With PBE0, we obtain for BaCu2S2 (space group I4/mmm, #139) (uniaxial strain ∥ [110]: -1.5%) a calculated direct gap Eg,dir of 1.583 eV. As measured, unstrained BaCu2S2 (α, Pnma) has a band gap of 2.3 eV.

With AM05, we obtain for Cu2GeSe3 (copper germanium selenide) (space group Cc, #9) (+2.4% [100]/[010] shear strain) (remark: doubtful: the gap is so narrow that the bands may be crossed or inverted) a calculated direct gap Eg,dir of 0.093 eV. When unstrained Cu2GeSe3 (Cc) is measured, the band gap is 0.81 eV (300 K, optical absorption edge).

Calculations on C4H15B11Br6Pb (space group P-1) with HSE06+D3 yield a calculated direct gap Eg,dir of 4.894 eV.

With RS-DDH, we obtain for Mg3WN4 (space group C2/m) (+0.5% biaxial strain in the (001) plane) a calculated direct gap Eg,dir of 4.099 eV.

With DFT-PBEsol, we obtain for B5AlN4P2 (space group R3) (-1% biaxial strain in the (0001) plane) a calculated direct gap Eg,dir of 2.447 eV.

Calculations on V2Mn3CoSi2 (space group R3m, #160) with HSE12s (remark: doubtful) yield a calculated direct gap Eg,dir of 1.439 eV.

Calculations on LiAgAl2Sn2Se8 (space group Imm2) with PBE0 yield a calculated direct gap Eg,dir of 1.611 eV.

With HSE06+D3(BJ), we obtain for C7H4NiO2S7 (space group C2/c) (at 1 GPa) a calculated direct gap Eg,dir of 0.838 eV.